Calculations on intermetallic Sc4CoAu2Ga (space group #166) with r²SCAN+rVV10 yield a volume per atom of 18 A^3/atom.
With PET-OMAD-S (machine-learned potential), we obtain for Ge7C3 (space group #8) an E_form of 0.5 eV atom⁻¹.
Calculations on intermetallic MnGaAl3 (space group #74) (AFM, alternating (110) planes) with SOGGA yield a N(E) within ~0.2 eV of E_F of 0.551 states/eV per atom, a maximum site-projected spin moment of 0.000 μB and an E − E_FM (FM-initialized reference) of 11.09 meV per Mn atom.
With PET-OMat-S (machine-learned potential), we obtain for the hafnium thallium gallium nitride Hf4TlGaN2 (space group #187) an elastic modulus C44 of 89.08 GPa, a Hill-averaged Poisson ratio of 0.271, a longitudinal wave velocity of the polycrystalline aggregate of 4.397 km/s, a transverse wave speed c_T in a polycrystalline solid of 2.466 km/s and a Debye temperature derived from elastic moduli of 321.7 K.
Calculations on AgCNSe (space group #58) (under biaxial strain of +2.4% in the (010) plane) with r2SCAN meta-GGA yield a hole effective mass m_h* harmonically averaged over directions of 0.693 m0, an energy difference ΔE with respect to the unstrained lattice of 1.446 meV/atom and a mean in-plane stress σ_∥ (positive = tensile) of 0.705 GPa.
With Tersoff (force field), we obtain for orthorhombic tridymite (SiO2) (space group #20) (-2% axial strain in the [100] direction) a volume per atom of 15 A^3/atom. In experiments on unstrained SiO2 (C2221), the volume is 15.08 Å³/atom (diffraction).
With HSE06 hybrid DFT, we obtain for the copper cadmium oxide Cu2CdO4 (space group #88) (under biaxial strain of +3% in the (001) plane) (remark: doubtful: two programs disagree under PBEsol) a computed VBM–CBM gap of 1.8 eV.
Calculations on intermetallic MnFeCo2Pd6 (space group #11) with HISS yield a computed VBM–CBM gap of 0.0 eV.
With DFT (PBEsol), we obtain for Cs2MgCdAg2S4 (space group #21) (remark: doubtful) a hole effective mass m_h* harmonically averaged over directions of 1.212 m0.
Calculations on Yb2CN2Cl2 (space group #12) with HLE17 yield an electron effective mass of 1.38 m0.
With PET-OMat-S (machine-learned potential), we obtain for the chromium hafnium tantalum carbide Cr3Hf2Ta3C8 (space group #10) (+3% axial strain in the [001] direction) an energy difference ΔE with respect to the unstrained lattice of 9.600 meV/atom and a uniaxial stress (tension positive) of 9.925 GPa.
With DFT (PBEsol), we obtain for the barium yttrium iron phosphide BaYFe4P4 (space group #123) (at 3 gigapascals) a computed VBM–CBM gap of 0.0 eV.
Calculations on Be3ZnTe3S (space group #44) (Cm ordering, 42% unlike pairs) with HSE06 hybrid DFT yield a volume per atom of 22 A^3/atom.
With PET-OMat-S (machine-learned potential), we obtain for CsMg4SbAs2 (space group #123) (under biaxial strain of +1% in the (100) plane) an energy difference ΔE with respect to the unstrained lattice of 0.930 meV/atom and a mean in-plane stress σ_∥ (positive = tensile) of 0.509 GPa.
With r2SCAN meta-GGA, we obtain for UAu2 (space group Cmmm) (+2% biaxial strain in the (001) plane) a volume per atom of 21 A^3/atom. In the lab, unstrained UAu2 (P-3m1) shows a volume of 20.30 Å³/atom (diffraction).
Calculations on MoAs2 (space group Cmc21) with r2SCAN meta-GGA yield a volume per atom of 17 A^3/atom. As measured, MoAs2 (C2) has a volume of 16.77 Å³/atom (diffraction).